Calculated properties

1. SnSi3CGe3 in Cm, (010) surface, 7.6 Å film: BLYP work function 3.6 eV
2. Zn2RbCsBr6 in P-6m2, hexagonal: GGA-PBEsol arithmetic mean of the Voigt and Reuss shear moduli 4.74 GPa, Hill Young's modulus EH 12.95 GPa, maximum zone-centre vibrational frequency of the computational cell 197.4 1/cm, ΔH_mix relative to CsZnBr3 (P63/mmc) and RbZnBr3 (P63/mmc) 0.747 meV atom⁻¹, Poisson's ratio (Voigt–Reuss–Hill average) 0.366
3. ZnMgO2 in R-3m, rhombohedral, (11-20) surface plane, film 7.5 angstroms in thickness: GGA-PBEsol ionization potential 4.7 eV
4. B2 cobalt monoaluminide: GGA-PBE DOS within ~0.2 eV of EF 0.409 states/eV per atom
5. AlGaAs2 in P3m1, trigonal, gallium-site cadmium (site 3 of 3), 1/9 substitution: LDA (remark: doubtful: it includes the strain energy of another functional's geometry) energy of substitution 1.2 eV
6. Mo4STe7 in P3m1, trigonal, neutral missing tellurium atom (site 3 of 7), 36-atom simulation cell: r²SCAN (remark: doubtful) net magnetic moment of the simulation cell (spin only) 0.124 μB, largest atomic spin magnetic moment 0.062 μB
7. ZrTi3O8 in P2, P substituting for O (site 3 of 4), 1 in 16: GGA-PBEsol net magnetic moment of the simulation cell (spin only) 0.965 μB, largest atomic spin magnetic moment 0.170 μB
8. Ta3WN4 in P-6m2, V substituting for Ta (site 2 of 2), 1 in 12: PET-MAD-S 1.6 (machine-learned potential) energy of substitution -0.2 eV
9. PtNi3Si4 in Pm, monoclinic, neutral antisite platinum on the nickel sublattice (site 2 of 3), 32-atom simulation cell: r²SCAN DOS within ~0.4 eV of EF 0.265 states/eV per atom
10. AlGaNAs in P3m1, trigonal, (11-20) surface plane, film 7.0 angstroms in thickness: LDA ionization potential 5.0 eV
11. NiZnRb2Cl6 in P-3, trigonal: GGA-PBEsol (remark: doubtful) calculated maximum bandgap in the neighbourhood of the Fermi energy 1.926 eV
12. FeMnB8 in P2/m, monoclinic, (110) surface plane, film 5.0 angstroms in thickness: LDA magnetization M 0.1 μB per atom
13. SnHfS2Se2 in Cm, monoclinic: LDA DOS within ~0.2 eV of EF 0.239 states/eV per atom
14. AlBNP in P3m1, trigonal: PET-OMAD-S (machine-learned potential) enthalpy of formation -0.8 eV atom⁻¹
15. body-centered cubic elemental potassium, (110) surface plane, film 14.8 angstroms in thickness: GGA-PBEsol z_max − z_min of the slab's atomic positions 11.06 Å
16. carbon (C) in Fmmm, orthorhombic, two-dimensional crystal, layer count 4: vdW-DF2 calculated band-gap energy 0.0 eV [observed: C (graphene): band gap 0.5 eV (monolayer, film, epitaxial layer periodically bonded to SiC substrate, grown at 1360 C; not free-standing graphene, angle-resolved photoemission)]
17. IrRu in P-6m2, hexagonal, (11-20) surface plane, film 8.2 angstroms in thickness: GGA-PBEsol (remark: doubtful: it includes the strain energy of another functional's geometry) surface energy γ 3.8 J m⁻²
18. BiSbSeTe2 in R3m, rhombohedral, two-dimensional crystal, layer count 3: LDA (remark: doubtful) ionization potential 5.1 eV
19. chalcopyrite AgInSe2 in I-42d, (110) surface, 8.8 Å film: HSE calculated band-gap energy 1.9 eV [observed: bulk AgInSe2 (chalcopyrite, I-42d): band gap 1.24 eV (direct)]
20. Mo2S3Te in Cm, sheet, 1 layer: LDA electron affinity χ 4.2 eV
21. V4ScN5 in P4/mmm, tetragonal: GGA-PBEsol a-axis lattice constant 7.031 Å, cell length c 3.033 Å
22. zirconium nitride bromide (ZrNBr) in Pmmn, orthorhombic, two-dimensional crystal, layer count 2: PBE+D3(BJ) electron effective mass m* 0.32 m₀
23. MoWSe4 in Pmma, orthorhombic, two-dimensional crystal, layer count 3: HSE06@PBE electron affinity χ 3.6 eV
24. AlB2-type zirconium boride in P6/mmm, hexagonal, (11-20) surface plane, film 4.7 angstroms in thickness: r²SCAN (remark: doubtful: it includes the strain energy of another functional's geometry) surface energy γ 3.4 J m⁻²
25. HfSiO4 in Cmmm, (010) surface, 12.9 Å film: HSE06@PBE ionization potential 8.5 eV
26. AgPS3 in C2/m, monoclinic, (110) surface plane, film 11.3 angstroms in thickness: PBE+D3 (remark: doubtful: it includes the strain energy of another functional's geometry) surface energy γ 0.2 J m⁻²
27. CuPt-ordered Ga2PAs in R3m, rhombohedral: HSE06@PBE calculated maximum bandgap in the neighbourhood of the Fermi energy 1.468 eV, calculated gap between the highest occupied and lowest unoccupied levels 1.468 eV [observed: Ga2PAs (alloy, F-43m): band gap 2.0 eV (300 K)]
28. W3Mo2 in Fmmm, (010) surface, 8.9 Å film: optB88-vdW work function 4.9 eV
29. Al6Sr4O13 in I-43m, cubic: rigid-ion Morse (force field) bulk modulus K 78 GPa
30. Mn3MgLi2O8 in R-3m, rhombohedral: PBE0 calculated maximum bandgap in the neighbourhood of the Fermi energy 4.216 eV, calculated gap between the highest occupied and lowest unoccupied levels 4.216 eV, largest atomic spin magnetic moment 2.687 μB [observed: Mn3MgLi2O8 (cation-ordered cubic spinel, P4332): ordered moment 3 μB (powder, for Mn, 1.8 K, SQUID magnetisation isotherm up to 7 T)]
31. Bi2AuAgK4 in C2/m, monoclinic: PW91 electron effective mass m* 0.20 m₀
32. AgAu3Cd4Sb4 in P-43m: GGA-PBE atomic volume 25 A^3/atom